1. OsNb<sub>2</sub> (P-3m1): MACE-MPA-0 (machine-learned potential) C<sub>44</sub> 91.19 GPa, VRH Poisson's ratio 0.364, longitudinal sound velocity v<sub>l</sub> (polycrystalline) 5.555 km/s, polycrystalline transverse sound velocity 2.568 km/s, elastic Debye temperature θ<sub>D</sub> 336.6 K
2. In2PSb (R3m): PET-MAD-S 1.6 (machine-learned potential) C<sub>44</sub> 21.50 GPa, VRH Poisson's ratio 0.300, estimated Vickers hardness (empirical correlation) 3.601 GPa, longitudinal sound velocity v<sub>l</sub> (polycrystalline) 3.980 km/s, polycrystalline transverse sound velocity 2.126 km/s, elastic Debye temperature θ<sub>D</sub> 227.3 K
3. Mg2Zn3Se5 (R3m): PET-MAD-S 1.6 (machine-learned potential) C<sub>44</sub> 18.85 GPa, VRH Poisson's ratio 0.310, longitudinal sound velocity v<sub>l</sub> (polycrystalline) 4.404 km/s, polycrystalline transverse sound velocity 2.309 km/s, elastic Debye temperature θ<sub>D</sub> 266.1 K
4. Zn<sub>2</sub>IrSr (R3m): SevenNet-l3i5 (machine-learned potential) C<sub>44</sub> 8.63 GPa, VRH Poisson's ratio 0.368, longitudinal sound velocity v<sub>l</sub> (polycrystalline) 3.434 km/s, polycrystalline transverse sound velocity 1.568 km/s, elastic Debye temperature θ<sub>D</sub> 186.1 K
5. Ag3CuS2 (R-3m): r²SCAN C<sub>44</sub> -1.54 GPa
6. AgPbO<sub>2</sub> (P4/mmm): MACE-MPA-0 (machine-learned potential) C<sub>44</sub> 13.79 GPa, VRH Poisson's ratio 0.318, longitudinal sound velocity v<sub>l</sub> (polycrystalline) 3.638 km/s, polycrystalline transverse sound velocity 1.880 km/s, elastic Debye temperature θ<sub>D</sub> 249.7 K
7. WC-type VN (P-6m2): PET-OMAD-S (machine-learned potential) C<sub>44</sub> 247.0 GPa, highest zone-center phonon frequency of the computed cell 673.4 cm-1, VRH Poisson's ratio 0.173, longitudinal sound velocity v<sub>l</sub> (polycrystalline) 10.04 km/s, polycrystalline transverse sound velocity 6.312 km/s, elastic Debye temperature θ<sub>D</sub> 1021 K; vs measured: VN (Fm-3m): Poisson's ratio = 0.256 (film, VRH average of measured elastic constants), Debye temperature = 420 K (calorimetric)
8. AlCsSi (P-6m2): GGA-PBEsol C<sub>44</sub> 12.01 GPa, VRH Poisson's ratio 0.231, longitudinal sound velocity v<sub>l</sub> (polycrystalline) 4.292 km/s, polycrystalline transverse sound velocity 2.540 km/s, elastic Debye temperature θ<sub>D</sub> 265.1 K
9. BiInRb<sub>2</sub>Cl<sub>6</sub> (R3): PET-MAD-S 1.6 (machine-learned potential) C<sub>44</sub> 8.23 GPa, VRH Poisson's ratio 0.334, longitudinal sound velocity v<sub>l</sub> (polycrystalline) 2.659 km/s, polycrystalline transverse sound velocity 1.329 km/s, elastic Debye temperature θ<sub>D</sub> 135.6 K
10. Al<sub>4</sub>In<sub>2</sub>N<sub>3</sub>P<sub>3</sub> (P3m1): MACE-MPA-0 (machine-learned potential) C<sub>44</sub> 35.09 GPa, VRH Poisson's ratio 0.326, estimated Vickers hardness (empirical correlation) 6.035 GPa, longitudinal sound velocity v<sub>l</sub> (polycrystalline) 6.397 km/s, polycrystalline transverse sound velocity 3.251 km/s, elastic Debye temperature θ<sub>D</sub> 419.5 K
11. AlInZn<sub>3</sub>Se<sub>5</sub>S (R3): PET-OMat-S (machine-learned potential) C<sub>44</sub> 20.33 GPa, highest zone-center phonon frequency of the computed cell 344.9 cm-1, ΔH<sub>mix</sub> relative to Zn<sub>3</sub>InAlSe<sub>6</sub> (R3) and Zn<sub>3</sub>InAlS<sub>6</sub> (R3) 5.234 meV per atom, VRH Poisson's ratio 0.263, longitudinal sound velocity v<sub>l</sub> (polycrystalline) 3.857 km/s, polycrystalline transverse sound velocity 2.188 km/s
12. RhNiCuGa (F-43m): GGA-PBEsol C<sub>44</sub> 112.5 GPa, VRH Poisson's ratio 0.350, longitudinal sound velocity v<sub>l</sub> (polycrystalline) 5.429 km/s, polycrystalline transverse sound velocity 2.610 km/s, elastic Debye temperature θ<sub>D</sub> 379.9 K
13. ordered ZnSe<sub>0.5</sub>Te<sub>0.5</sub> (R-3m): PET-MAD-S 1.6 (machine-learned potential) C<sub>44</sub> 34.82 GPa, VRH Poisson's ratio 0.286, longitudinal sound velocity v<sub>l</sub> (polycrystalline) 4.131 km/s, polycrystalline transverse sound velocity 2.263 km/s, elastic Debye temperature θ<sub>D</sub> 272.0 K
14. AlGaAg<sub>2</sub>Se<sub>4</sub> (I-42m): MACE-MPA-0 (machine-learned potential) C<sub>44</sub> 19.67 GPa, VRH Poisson's ratio 0.352, longitudinal sound velocity v<sub>l</sub> (polycrystalline) 3.709 km/s, polycrystalline transverse sound velocity 1.773 km/s, elastic Debye temperature θ<sub>D</sub> 201.7 K
15. V3Au2 (I4/mmm): PET-OMat-S (machine-learned potential) C<sub>44</sub> 41.36 GPa, VRH Poisson's ratio 0.380, longitudinal sound velocity v<sub>l</sub> (polycrystalline) 4.260 km/s, polycrystalline transverse sound velocity 1.878 km/s, elastic Debye temperature θ<sub>D</sub> 254.8 K
16. Au<sub>3</sub>Ba (R-3m): PET-OMat-S (machine-learned potential) C<sub>44</sub> 14.32 GPa, VRH Poisson's ratio 0.355, longitudinal sound velocity v<sub>l</sub> (polycrystalline) 2.625 km/s, polycrystalline transverse sound velocity 1.245 km/s, elastic Debye temperature θ<sub>D</sub> 139.0 K
17. ordered SrSe<sub>0.8</sub>Te<sub>0.2</sub> (I4/m): PET-OMat-S+D3(BJ) (machine-learned potential) C<sub>44</sub> 19.16 GPa, VRH Poisson's ratio 0.228, longitudinal sound velocity v<sub>l</sub> (polycrystalline) 4.053 km/s, polycrystalline transverse sound velocity 2.405 km/s, elastic Debye temperature θ<sub>D</sub> 251.5 K
18. PdCoAs (F-43m): SOGGA C<sub>44</sub> 48.53 GPa, VRH Poisson's ratio 0.445
19. AgIn5S4Se4 (P-42m): PET-OMat-S (machine-learned potential) C<sub>44</sub> 15.86 GPa, VRH Poisson's ratio 0.278, longitudinal sound velocity v<sub>l</sub> (polycrystalline) 3.066 km/s, polycrystalline transverse sound velocity 1.699 km/s, elastic Debye temperature θ<sub>D</sub> 184.2 K
20. GaLiS<sub>2</sub> (I-42d): PET-MAD-S 1.6+D3(BJ) (machine-learned potential) C<sub>44</sub> 36.40 GPa, highest zone-center phonon frequency of the computed cell 396.2 cm-1, VRH Poisson's ratio 0.289, longitudinal sound velocity v<sub>l</sub> (polycrystalline) 5.200 km/s, polycrystalline transverse sound velocity 2.834 km/s, elastic Debye temperature θ<sub>D</sub> 349.1 K
21. GaInCuAuTe<sub>4</sub> (I-4): GGA-PBEsol C<sub>44</sub> 27.63 GPa, VRH Poisson's ratio 0.328, longitudinal sound velocity v<sub>l</sub> (polycrystalline) 3.458 km/s, polycrystalline transverse sound velocity 1.749 km/s, elastic Debye temperature θ<sub>D</sub> 188.9 K
22. Cu<sub>4</sub>In<sub>3</sub>LaO<sub>8</sub> (R-3m): PET-OMAD-S (machine-learned potential) C<sub>44</sub> 12.91 GPa, highest zone-center phonon frequency of the computed cell 670.0 cm-1, VRH Poisson's ratio 0.399, longitudinal sound velocity v<sub>l</sub> (polycrystalline) 4.956 km/s, polycrystalline transverse sound velocity 2.034 km/s, elastic Debye temperature θ<sub>D</sub> 280.2 K
23. Ga<sub>2</sub>MgSe<sub>4</sub> (I-42m): PET-OMat-S (machine-learned potential) C<sub>44</sub> 20.34 GPa, VRH Poisson's ratio 0.266
24. Ni<sub>2</sub>BaGe<sub>2</sub>O<sub>7</sub> (I4/mmm): rigid-ion Morse (force field) (remark: not the ground state) C<sub>44</sub> 132.1 GPa, VRH Poisson's ratio 0.292, longitudinal sound velocity v<sub>l</sub> (polycrystalline) 6.977 km/s, polycrystalline transverse sound velocity 3.779 km/s, elastic Debye temperature θ<sub>D</sub> 569.1 K
25. Ta2Fe3Ni (R-3m): EAM (force field) C<sub>44</sub> 84.33 GPa, VRH Poisson's ratio 0.319, longitudinal sound velocity v<sub>l</sub> (polycrystalline) 5.102 km/s, polycrystalline transverse sound velocity 2.631 km/s, elastic Debye temperature θ<sub>D</sub> 373.4 K
26. Pd5Ga (P-62m): PET-MAD-S 1.6 (machine-learned potential) C<sub>44</sub> 20.71 GPa, VRH Poisson's ratio 0.422, longitudinal sound velocity v<sub>l</sub> (polycrystalline) 4.142 km/s, polycrystalline transverse sound velocity 1.520 km/s, elastic Debye temperature θ<sub>D</sub> 209.4 K
27. SrInGeH (P3m1): SevenNet-0 (machine-learned potential) C<sub>44</sub> 12.68 GPa, VRH Poisson's ratio 0.302, longitudinal sound velocity v<sub>l</sub> (polycrystalline) 2.949 km/s, polycrystalline transverse sound velocity 1.571 km/s, elastic Debye temperature θ<sub>D</sub> 185.5 K
28. Mo<sub>2</sub>Si<sub>2</sub>C (P6<sub>3</sub>/mmc): PET-OMAD-S (machine-learned potential) C<sub>44</sub> 47.63 GPa, VRH Poisson's ratio 0.387, longitudinal sound velocity v<sub>l</sub> (polycrystalline) 6.054 km/s, polycrystalline transverse sound velocity 2.600 km/s, elastic Debye temperature θ<sub>D</sub> 368.5 K
29. Y<sub>2</sub>SbTe (R3m): PET-MAD-S 1.6 (machine-learned potential) C<sub>44</sub> 38.82 GPa, VRH Poisson's ratio 0.270, longitudinal sound velocity v<sub>l</sub> (polycrystalline) 4.136 km/s, polycrystalline transverse sound velocity 2.321 km/s, elastic Debye temperature θ<sub>D</sub> 247.1 K
30. InAl2PN2 (P3m1): PET-MAD-S 1.6 (machine-learned potential) C<sub>44</sub> 39.74 GPa, VRH Poisson's ratio 0.315, estimated Vickers hardness (empirical correlation) 8.116 GPa, longitudinal sound velocity v<sub>l</sub> (polycrystalline) 6.878 km/s, polycrystalline transverse sound velocity 3.578 km/s, elastic Debye temperature θ<sub>D</sub> 483.2 K
31. ZnNiTe (F-43m): HSE C<sub>44</sub> 39.28 GPa, VRH Poisson's ratio 0.347, longitudinal sound velocity v<sub>l</sub> (polycrystalline) 4.278 km/s, polycrystalline transverse sound velocity 2.068 km/s, elastic Debye temperature θ<sub>D</sub> 266.2 K
32. PtFeSi<sub>2</sub> (P4/mmm): MACE-MPA-0 (machine-learned potential) C<sub>44</sub> 7.45 GPa, VRH Poisson's ratio 0.464, longitudinal sound velocity v<sub>l</sub> (polycrystalline) 5.072 km/s, polycrystalline transverse sound velocity 1.322 km/s, elastic Debye temperature θ<sub>D</sub> 191.4 K